Formula & Symmetry & Case & Functional & Result & measured \\
\hline
wurtzite ZnSe & P6$_3$mc & biaxially strained by +2% in the (0001) plane & DFT (PBE) & a 4.131 Å; length of lattice vector c 6.580 Å; D$_{calc}$ 4.930 g/cm^3; avg. NN distance r$_{NN}$ 2.493 Å; minimum first-shell coordination distance d$_{min}$ of Zn 2.493 Å; d$_{max}$ from Zn to its first coordination shell 2.515 Å & unstrained ZnSe (wurtzite, P63mc): a = 4, c = 6.54 Å (300 K), density = 5.266 g/cm³ \\
fluorite-type CoSi2 & Fm-3m & - & DFT (PBEsol) & volume 12.5 Å³/atom & volume = 12.87 Å³/atom (diffraction) \\